Simulation summary

- SiGe (P3m1): HSE06@PBE calculated band gap 0.9 eV; vs measured: Si0.5Ge0.5 (alloy, amorphous): optical gap = 1.45 eV (film, hydrogenated a-Si,Ge:H, about 50 at.% Ge, glow discharge, Tauc plot)
- α-copper indium selenide, (100) biaxial strain, ε = +0.8%: PET-OMat-S (machine-learned potential) energy relative to the unstrained cell 0.521 meV/atom, mean in-plane stress, positive in tension 0.423 GPa
- WMoN2Br2 (P-6m2), at 5 GPa: PBE+D3(BJ) lattice constant a 3.001 Å, lattice constant c 10.68 Å, density 9.326 g/cm³, mean distance to the nearest neighbour 2.341 Å
- RbKMnF4 (I4mm), +3% biaxial strain in the (100) plane: PBEsol+U largest spin moment on one atom 4.685 μB
- L12 LuGa3: PBEsol elastic constant C44 45.88 GPa, Poisson's ratio (Hill average) 0.257, longitudinal speed of sound in a polycrystal 3.925 km/s, transverse speed of sound in a polycrystal 2.243 km/s, elastic Debye temperature 284.8 K; vs measured: Debye temperature = 232 K (cubic AuCu3-type, single crystal, calorimetric, specific heat)
- LaIn3 (Pm-3m): rev-vdW-DF2 longitudinal speed of sound in a polycrystal 3.510 km/s, transverse speed of sound in a polycrystal 1.974 km/s, elastic Debye temperature 217.1 K; vs measured: Debye temperature = 170 K (AuCu3 type, calorimetric, fit to heat capacity over 7-300 K)
- calcium titanium trioxide (Pm-3m), lattice fixed to that of SrTiO3: HSE06 calculated band gap 3.2 eV; vs measured: unstrained CaTiO3 (Pnma): band gap = 3.3 eV (powder, diffuse reflectance)
- AlGaP2Se8 (C2): LDA mean electron effective mass 0.58 m_e
- antiperovskite Sr3SnO: LDA formation energy -1.8 eV/atom
- Al5C3N (P63mc): PBEsol volume 11 Å³/atom; vs measured: volume = 11.22 Å³/atom (diffraction)
- MoVP2F2 (P-6m2): r²SCAN+rVV10 density 4.883 g/cm³, mean distance to the nearest neighbour 2.342 Å, lattice constant a 2.747 Å, lattice constant c 12.85 Å, mean distance from the F site to its 3 nearest neighbours 2.232 Å
- GaAl2BAs4 (Cm): LDA mean electron effective mass 0.26 m_e
- HgZnO2 (R3m): LDA density 9.011 g/cm³, mean distance to the nearest neighbour 1.986 Å, lattice constant a 3.278 Å, lattice constant c 17.70 Å, mean distance from the O site to its 4 nearest neighbours 2.098 Å
- YSc2Al3N6 (C2/m), (001) biaxial strain, ε = +1%: PBEsol calculated band gap 0.9 eV
- TiVO4 (Pc): PBE formation energy -2.7 eV/atom
- MgZnO2 (Cm), (001) biaxial strain, ε = +3%: PBEsol volume 12 Å³/atom